compound & symmetry & system & functional & remark & result & measured \\
\hline
In2Ga2Al3Sb7 & P1 & Te_Sb (site 3 of 7), 1 out of 14 & DFT-HSE06 & - & calculated largest energy gap near the Fermi level 0.893 eV; calculated energy gap between occupied and unoccupied states 0.000 eV & - \\
GaAl3AsSb3 & Amm2 & neutral Sb_i, 32 atoms/cell & DFT-HSE06 & - & calculated largest energy gap near the Fermi level 0.540 eV; calculated energy gap between occupied and unoccupied states 0.000 eV & - \\
Fr4AuCl3 & Cmmm & neutral Au interstitial, 32-atom cell & RS-DDH & doubtful & calculated largest energy gap near the Fermi level 2.136 eV & - \\
SrCa2Te3 & P-3m1 & - & DFT-HSE06 & - & calculated largest energy gap near the Fermi level 2.354 eV; calculated energy gap between occupied and unoccupied states 2.354 eV & - \\
Cd7Se2Te5 & R3m & - & DFT-HSE06 & - & calculated largest energy gap near the Fermi level 1.104 eV; calculated energy gap between occupied and unoccupied states 1.104 eV & Cd7Se2Te5 (alloy, F-43m): band gap 1.39 eV (film, 295 K, band-edge) \\
Sn2As2Se5 & P-3m1 & - & DFT-HSE06 & - & calculated largest energy gap near the Fermi level 0.330 eV; calculated energy gap between occupied and unoccupied states 0.330 eV & - \\
3R-YCuO2 & - & - & DFT (LDA) & - & calculated largest energy gap near the Fermi level 2.656 eV; calculated energy gap between occupied and unoccupied states 2.656 eV & YCuO2 (phase not stated): optical gap 3.5 eV \\
ZnAu2F8 & P21/c & Hg_Zn, 1 out of 4 & DFT (LDA) & - & calculated largest energy gap near the Fermi level 1.781 eV; calculated energy gap between occupied and unoccupied states 1.781 eV & - \\
β-MgMoO4 & C2/m & Sb_Mo (site 2 of 2), 1 out of 4 & DD-r2SCANH & - & calculated largest energy gap near the Fermi level 3.525 eV; calculated energy gap between occupied and unoccupied states 2.080 eV; total magnetization of the cell 1 μ_B; maximum spin magnetic moment on a single atom 0.470 μ_B & MgMoO4 (C2/m): optical gap 4.97 eV (the energy at which the edge's Urbach tails converge, from 100 to 500 K, by optical absorption, on a single crystal) \\
In4Se3S & P63mc & - & B3LYP & - & calculated largest energy gap near the Fermi level 1.506 eV; calculated energy gap between occupied and unoccupied states 1.506 eV & - \\
scrutinyite (PbO2) & - & - & DFT-HSE06 & - & calculated largest energy gap near the Fermi level 0.214 eV; calculated energy gap between occupied and unoccupied states 0.214 eV & PbO2 (β, P42/mnm): optical gap 1.7 eV \\
SrZrGeO5 & C2/c & - & DFT-HSE06 & - & calculated largest energy gap near the Fermi level 5.492 eV; calculated energy gap between occupied and unoccupied states 5.492 eV & - \\
NaLi2LaBi2 & C2/m & neutral Na vacancy, 24-atom cell & DFT-PBEsol & - & calculated largest energy gap near the Fermi level 0.365 eV; calculated energy gap between occupied and unoccupied states 0.000 eV & - \\
AgS2 & Cc & - & SCAN0 & - & calculated largest energy gap near the Fermi level 3.508 eV; calculated energy gap between occupied and unoccupied states 3.508 eV & - \\
Hf2SnGeO8 & Pm & - & DSH & - & calculated largest energy gap near the Fermi level 5.198 eV; calculated energy gap between occupied and unoccupied states 5.198 eV & - \\
Pb8S3SeTe4 & R-3m & neutral V_Te (site 1 of 2), 32 atoms/cell & DFT-HSE06 & - & calculated largest energy gap near the Fermi level 0.366 eV; calculated energy gap between occupied and unoccupied states 0.366 eV & - \\